DFT results

Experiment gives BiVO4 (Pbcn) a volume of 13.46 Å³/atom (diffraction). With PBEsol, we obtain for tetragonal scheelite BVO in I4₁/a a V/N of 12.6 Å3/atom.

Calculations on aluminum substituting for silicon (site 4 of 6) in Si₆Ge₅Sn in Pm (on 1 of 24 sublattice sites) with HSE06 yield a ΔE_sub of 0.74 eV.

With PBEsol, we obtain for the (110) surface of ZnAuY₂ in Fm3̄m (7.5 Å thick layer) a D(E) averaged from about 0.2 eV below to about 0.2 eV above E_F of 0.916 states/eV per atom.

With HISS, we obtain for the (001) surface of VCa₃N₃ in Cmcm (10.0 Å thick layer) a computed direct gap E_g,dir of 1.613 eV.

With PBEsol, we obtain for Sn₆Cu₃Co in P2₁/c a Debye temperature (elastic) of 222.0 K.

With HISS, we obtain for MnCa₂SbO₆ in P2₁/m (remark: not the ground state) a computed max. energy gap near E_F of 3.144 eV, a computed E_LUMO − E_HOMO of 3.144 eV and a largest atomic spin magnetic moment of 3.538 Bohr magnetons.

With HISS, we obtain for the (010) surface of SnAgScS₃ in Cmcm (13.7 Å thick layer) an E_vac − E_VBM of 5.74 eV.

Calculations on Ni₂CoFe₃Ge₃ in Amm2 with r2SCAN+rVV10 yield a D(E) averaged from about 0.4 eV below to about 0.4 eV above E_F of 0.636 states/eV per atom, a degree of spin polarisation around E_F of -52.19 % and a largest atomic spin magnetic moment of 2.725 Bohr magnetons.

With r²SCAN, we obtain for neutral antimony on the indium site in In₂Ti₅Sb in I4/mmm (cell size N_atoms = 32) a mean radial displacement of the defect's first coordination shell (positive outward) of 0.019 angstrom and a largest atomic shift in the host crystal of 0.066 angstrom.

Calculations on a neutral carbon interstitial in tantalum disilicide in P3₂12 (27-atom supercell, Ta-rich conditions) with PBEsol yield an E_form of 3.57 eV.

With HSE06, we obtain for the (101̄0) surface of Pt₃HfMg₂ in P3̄m1 (3.9 Å thick layer) a computed band-gap energy of 0.00 eV.

With HISS+SOC, we obtain for the (100) surface of KHBr₂ in I4/mcm (7.3 Å thick layer) an electron affinity χ of 1.72 eV.

Calculations on Ni₂Fe₂Zr₇HfAs₄ in Cm with r2SCAN+rVV10 yield a formation enthalpy of -0.80 eV per atom.

With HSE06, we obtain for BiCu₃Ba₂O₆ in P4/mmm (remark: doubtful: it includes the strain energy of another functional's geometry) a formation enthalpy of -1.34 eV per atom.

Calculations on NiCo₂TiSi₂ in Pmn2₁ with PBEsol yield a frequency of the lowest Γ-point optical mode (negative values denote imaginary frequencies) of 86.05 cm-1.

Calculations on arsenic substituting for silicon (3-fold site) in Ni₂Hf₃Si₄ in C2/m (on 1 of 12 sublattice sites) with optB88-vdW (remark: doubtful: it includes the strain energy of another functional's geometry) yield a ΔE_sub of 0.78 eV.